| Crystal | Space group | Case | Method | Computed band gap [eV] | experimental value |
|---|---|---|---|---|---|
| Cr2Mn | - | (0001)-oriented slab, approximately 12 Å thick, {111} in cubic notation, with vanadium replacing the outermost chromium | HSE06 | 0.0 | - |
| CsCl-type LuCd(110) surface | No. 221 | d_slab = 15.3 Å | HSE06 | 0.0 | - |
| SrFeN2 | No. 14 | - | r2SCAN+rVV10 | 0.0 | - |
| WMoTeS2Se | - | free-standing 2D crystal | TPSS | 1.4 | - |
| Nb5W4(110) surface | No. 139 | d_slab = 13.7 Å | HSE06 | 0.0 | - |
| Ti2ZrNi4Si4 | Immm | - | HSE06 | 0.0 | - |
| K4InBrCl4 | No. 8 | - | vdW-DF2 | 3.4 | - |
| MgCdZn2Te4 | R3m | (11-20) surface, 8.8 Å film | HSE06 | 2.7 | - |
| thallium arsenic selenide(11-20) surface | No. 160 | d_slab = 14.7 Å | HSE06@PBE | 1.5 | bulk Tl3AsSe3 (R3m): band gap 1.3 eV |
| In3Ga2As2Sb3(100) surface | No. 119 | d_slab = 4.4 Å | PBEsol | 0.4 | - |
| La3NTeSe | No. 11 | - | HSE06 | 0.0 | - |
| HfNbMnCo | No. 216 | - | r²SCAN | 0.0 | - |
| Co2GaGe2 | P-3m1 | (0001) surface, 9.4 Å film | r²SCAN | 0.0 | - |
| BaScAu(100) surface | No. 129 | d_slab = 12.0 Å | HSE12s+SOC | 0.0 | - |
| BaVAsO6(11-20) surface | No. 149 | d_slab = 10.0 Å | HSE06 | 3.9 | - |
| strontium zincate | No. 152 | - | HSE06 | 3.9 | SrZnO2 (Pnma): band gap 3.95 eV (nanostructure, optical absorption edge) |